First-principles data

crystal; space group; system; functional; remark; result; lab value
NbW3S8; P-6m2, #187; 1.5 GPa; PBE+D3(BJ); -; calculated band gap 0.00 eV; -
BiSbSeTe2; C2/m, #12; +0.8% (100) biaxial strain; rev-vdW-DF2; -; volume 32.0 Å³/atom; -
LiAgGa2; Fm-3m, #225; -; DFT (PBEsol); -; volume 15.8 Å³/atom; -
tantalum metal (Ta); Fm-3m, #225; -; r2SCAN meta-GGA; -; volume 18.7 Å³/atom; Ta (P-421m): volume 18.34 Å³/atom (diffraction)
Sr3SnO4; -; nanosheet; DFT (PBE); -; "lattice constant a 4.987 Å; lattice constant b 5.144 Å; mean distance to the nearest neighbour 2.316 Å; height between the outermost atoms 2.647 Å"; -
La2PtPdBi2; R3m, #160; -; DFT (PBE); without LO-TO splitting; highest zone-center phonon frequency 138 cm-1; -
ScTaV2Re2; Imm2, #44; -; WC; -; density of states within about 0.2 eV of the Fermi level 0.460 states/eV per atom; -
Li4TeSeO8; Amm2, #38; biaxially strained by +3% in the (001) plane, cell otherwise fixed; DFT (PBEsol); -; "energy relative to the unstrained cell 5.433 meV/atom; mean in-plane stress, positive in tension 2.830 GPa"; -
CoPt; P4/mmm; on the lattice of PdPt; EAM (force field); without LO-TO splitting; highest zone-center phonon frequency 179 cm-1; -
Zr2Ag; I4/mmm, #139; 4.5 GPa; DFT (PBEsol); -; change in volume -3.762 %; -
MgY2O4; I4/mmm, #139; 8 GPa; DFT (PBEsol); -; calculated smallest direct gap 3.057 eV; -
β-beryllium; -; -; DFT (PBEsol); -; "density of states within about 0.2 eV of the Fermi level 0.109 states/eV per atom; energy relative to the hcp structure 98.14 meV/atom"; -
Sb2Te2S; R3m, #160; -; r2SCAN+rVV10; -; formation energy -0.16 eV/atom; -
In2NP; P3m1, #156; -; DFT (PBEsol); -; "density 5.662 g/cm³; mean distance to the nearest neighbour 2.266 Å; lattice constant a 3.819 Å; lattice constant c 6.377 Å; mean distance from the In site to its first shell of neighbours 2.250 Å"; -
platinum (Pt); Fm-3m, #225; +2.4% (111) biaxial strain; BLYP; -; volume 16.8 Å³/atom; unstrained Pt (Fm-3m): volume 15.09 Å³/atom (diffraction)
KLuSn2O6; P4/mmm; -; DFT (PBEsol); -; formation energy -2.10 eV/atom; -
Cd2Zn3S4Se; R3m; -; DFT-LDA; doubtful: it includes the strain energy of another functional's geometry; formation energy -0.75 eV/atom; -
NiCo2Ag; P4/mmm; -; DFT (PBE); -; volume 12.6 Å³/atom; -
Cu3Au-type Pt3In; -; -; DFT (PBEsol); -; "density of states at the Fermi level 0.810 states/eV per atom; mean Fermi velocity 3.867 10⁵ m/s"; -
bcc molybdenum; -; -; r2SCAN+rVV10; -; elastic constant C44 110.2 GPa; C44 109.2 GPa (bcc, 298 K)
ZrB2; P6/mmm; on the lattice of AlB2; DFT (PBE); -; "mean distance to the nearest neighbour 1.956 Å; mean distance from the Zr site to its 12 nearest neighbours 2.392 Å"; -
Sr3Hf2SnO9; P4/mmm, #123; 5 GPa; r2SCAN meta-GGA; -; hole mass (harmonic mean over directions) 1.298 m_e; -
ScNbSe3; R-3, #148; -; DFT (PBE); doubtful; density of states within about 0.2 eV of the Fermi level 0.568 states/eV per atom; -
As2SeTe2; R3m, #160; -; PET-OMat-S+D3(BJ) (machine-learned potential); -; formation energy -0.04 eV/atom; -
Co3PtSi4; R3; -; DFT (PBEsol); -; density of states within about 0.2 eV of the Fermi level 0.441 states/eV per atom; -
NbN; Fm-3m; on the lattice of ZrN; MACE-MPA-0 (machine-learned potential); -; "longitudinal speed of sound in a polycrystal 5.394 km/s; transverse speed of sound in a polycrystal 2.406 km/s; elastic Debye temperature 350.7 K"; "unstrained NbN (Fm-3m): Debye temperature 363 K (calorimetric, heat capacity); unstrained NbN (hexagonal epsilon-NbN, P63/mmc): longitudinal speed of sound 8.77 km/s (ceramic, 300 K, ultrasonic interferometry), transverse speed of sound 4.91 km/s (ceramic, 300 K, ultrasonic interferometry)"
CuIn; P4/mmm, #123; -; r2SCAN meta-GGA; -; formation energy 0.13 eV/atom; -
Ge5Si; P3m1, #156; 0.5 GPa; DFT (PBEsol); -; lowest optical phonon at the zone centre (negative if imaginary) 54.41 cm⁻¹; -
IrPtNi6Si8; Pm; +2.4% biaxial strain in the (001) plane, other dimensions held; PET-OMat-S (machine-learned potential); -; "energy relative to the unstrained cell 17.14 meV/atom; mean in-plane stress, positive in tension 8.373 GPa"; -
TaWMoP3; P3m1, #156; +4.5% uniaxial deformation along [0001], cell otherwise fixed; DFT-LDA; -; "energy relative to the unstrained cell 41.93 meV/atom; uniaxial stress, positive in tension 19.97 GPa"; -
In2GaAlO6; R3, #146; +4.5% shear deformation between [11-20] and [1-100]; PBE0@PBE; -; calculated smallest direct gap 4.564 eV; -
WMo2Re2S10; -; nanosheet, biaxially strained in plane by +2.4%; DFT (PBE); -; ionization energy 4.90 eV; -